Q: What does r²SCAN give for InGaP2 in P3m1, trigonal (-2.4% biaxial strain in the (0001) plane) (remark: without LO-TO splitting)?
A: The highest zone-center phonon frequency is 369 cm⁻¹.
When unstrained InGaP2 (alloy, F-43m) is measured, the highest zone-centre phonon is 372 cm⁻¹ (infrared transmission).

Q: What does optB88-vdW give for WO2 in P6_3/mmc, hexagonal (remark: without LO-TO splitting)?
A: The highest zone-center phonon frequency is 715 cm⁻¹.

Task: estimate the SevenNet-l3i5 (machine-learned potential) result for AlNbO4 in Cmmm, orthorhombic (+3% uniaxial strain along [001], other dimensions held) (remark: without LO-TO splitting).
Answer: highest zone-center phonon frequency 760 cm⁻¹

Task: estimate the PET-OMat-S+D3(BJ) (machine-learned potential) result for Sc2In2AlN5 in Cm (remark: without LO-TO splitting).
Answer: highest zone-center phonon frequency 634 cm⁻¹